compound & space group & case & functional & remark & result & expt. \\
\hline
orthorhombic InAlRaTe$_{4}$ & I222 & +1.2% uniaxial strain along [100] & DFT (r2SCAN) & - & lowest Γ-point phonon frequency excluding acoustic modes (imaginary reported as negative) 25.52 cm^-1 & - \\
orthorhombic Li$_{5}$NBr$_{2}$ & Immm & +2.25% shear strain between [010] and [100] & hybrid DFT (HSE06) & - & lowest Γ-point phonon frequency excluding acoustic modes (imaginary reported as negative) 77.78 cm^-1 & - \\
cubic Zn$_{2}$CuZr & F-43m & - & DFT (r2SCAN) & - & volume 15.2 Å³ per atom & - \\
T′-La2CuO4 & I4/mmm & - & r²SCAN+D4 & - & volume 14.2 Å³ per atom & La2CuO4 (Cmce): volume 13.58 Å³/atom (diffraction) \\
tetragonal GaAl$_{3}$Fe$_{4}$Ge$_{4}$ & I4mm & - & LAK & doubtful: it includes the strain energy of another functional's geometry & E$_{f}$ 0.18 eV atom⁻¹ & - \\
1T-palladium ditelluride & - & -2% uniaxial strain along [11-20] & SevenNet-l3i5 (machine-learned potential) & without LO-TO splitting & ω$_{max}$(Γ) 157 cm^-1 & - \\
cubic AlGaPd & F-43m & - & r²SCAN+rVV10 & - & volume 17.0 Å³ per atom & - \\
B19 AuTi & Pmma & -1% biaxial strain in the (100) plane & hybrid DFT (HSE06) & - & net magnetization 0.65 μB per atom & - \\
trigonal manganese ditelluride & P-3m1 & on the lattice of VTe2 & hybrid DFT (HSE06) & - & net magnetization 1.05 μB per atom & - \\
Na2InAlSe2S2 & C2 & - & r²SCAN+SOC & - & E$_{f}$ -1.19 eV atom⁻¹ & - \\
orthorhombic AlCuRu & Fmmm & - & DFT-PBEsol & - & bulk modulus 189 GPa & - \\
trigonal potassium hexachloroplumbate & P-3m1 & - & DFT (r2SCAN) & without LO-TO splitting & ω$_{max}$(Γ) 278 cm^-1 & - \\
tetragonal TiCdLiNaO$_{4}$ & I-4 & - & DFT-PBEsol & - & directional harmonic mean hole mass ⟨1/m$_{h}$*⟩⁻¹ 2.728 m_e; Hill-averaged shear modulus G$_{H}$ 23.69 GPa; Young's modulus (Voigt–Reuss–Hill average) 63.56 GPa; C$_{11}$ 107.5 GPa; C$_{12}$ 52.35 GPa; C$_{13}$ 60.74 GPa & - \\
rhombohedral NiSr$_{3}$O$_{4}$ & R-3c & - & RS-DDH & - & calculated bandgap energy 3.68 eV & - \\
NbMnTe4 & P2/m & - & rVV10 & - & net magnetization 0.58 μB per atom & - \\
FrAgF5 & C2/m & +2% biaxial strain in the (010) plane & hybrid DFT (HSE06) & - & volume 20.3 Å³ per atom & - \\
trigonal B$_{4}$P$_{2}$AsSb & P3m1 & - & hybrid DFT (HSE06) & - & calculated minimum direct band gap 1.823 eV & - \\
tetragonal lutetium oxybromide & P4/nmm & - & DFT (r2SCAN) & - & volume 20.2 Å³ per atom & volume 19.73 Å³/atom (293 K, diffraction) \\
tetragonal Ga$_{2}$ZnMgBa & I-4m2 & +1% uniaxial strain along [110] & r²SCAN+D3(BJ) & - & electronic density of states near the Fermi level (within about 0.2 eV) 0.413 states/eV per atom; strain energy 0.561 meV/atom; tension-positive uniaxial stress 0.734 GPa & - \\
orthorhombic cadmium(II) sulfate & Cmcm & - & PET-OMAD-S (machine-learned potential) & without LO-TO splitting & ω$_{max}$(Γ) 1193 cm^-1 & - \\
Si3CGe2 & I-4m2 & -1.2% uniaxial strain along [110] & GFN1-xTB (tight binding) & - & lowest Γ-point phonon frequency excluding acoustic modes (imaginary reported as negative) 85.87 cm^-1 & - \\
rock-salt indium(III) phosphide & - & -0.75% uniaxial strain along [111] & DFT (LDA) & - & electronic density of states near the Fermi level (within about 0.2 eV) 0.549 states/eV per atom; avg. Fermi velocity v$_{F}$ 7.548 10⁵ m/s; strain energy 0.325 meV/atom; tension-positive uniaxial stress -0.730 GPa & - \\
monoclinic Sr$_{3}$Ba$_{3}$P$_{3}$ICl$_{2}$ & Cm & - & PET-OMat-S (machine-learned potential) & - & volume 35.2 Å³ per atom & - \\
cubic LaAg$_{2}$Ca & Fm-3m & - & PET-OMAD-S (machine-learned potential) & - & Hill-averaged shear modulus G$_{H}$ 18.35 GPa; Young's modulus (Voigt–Reuss–Hill average) 48.79 GPa; C$_{11}$ 66.98 GPa; C$_{12}$ 38.00 GPa; C$_{44}$ 21.49 GPa; Poisson's ratio (Voigt–Reuss–Hill average) 0.329 & - \\
rock-salt SnTe & Fm-3m & -2.25% uniaxial strain along [001] & vdW-DF3-opt1 & - & lowest Γ-point phonon frequency excluding acoustic modes (imaginary reported as negative) 14.35 cm^-1 & - \\
orthorhombic Cd$_{2}$Co$_{3}$B$_{2}$ & Cmmm & - & DFT-PBEsol & - & longitudinal acoustic velocity (polycrystalline average) 5.322 km/s; S-wave velocity of the polycrystalline material 2.799 km/s; θ$_{D}$ from elastic constants 415.4 K & - \\
triclinic VCsOBrCl$_{3}$ & P1 & - & DFT (r2SCAN) & - & volume 29.1 Å³ per atom & - \\
IrRuCu2Al4 & P3m1 & - & HISS+SOC & - & calculated bandgap energy 0.00 eV & - \\
trigonal BiSnAu & P3m1 & - & DFT (r2SCAN) & without LO-TO splitting & ω$_{max}$(Γ) 131 cm^-1 & - \\
tetragonal GaZn$_{2}$AuLa & I-4m2 & - & hybrid DFT (HSE06) & - & E$_{f}$ -0.52 eV atom⁻¹ & - \\
cubic ZnCuCoZr & F-43m & - & MS-B86bl & - & volume 14.6 Å³ per atom & - \\
SrHfNbVO8 & Cm & - & CHGNet 0.3.0+D3(BJ) (machine-learned potential) & - & ω$_{max}$(Γ) of the simulation cell 889.1 cm^-1; excess enthalpy over a mechanical mixture of C2/m SrHfV$_{2}$O$_{8}$ and C2/m SrHfNb$_{2}$O$_{8}$ -0.457 meV/atom & - \\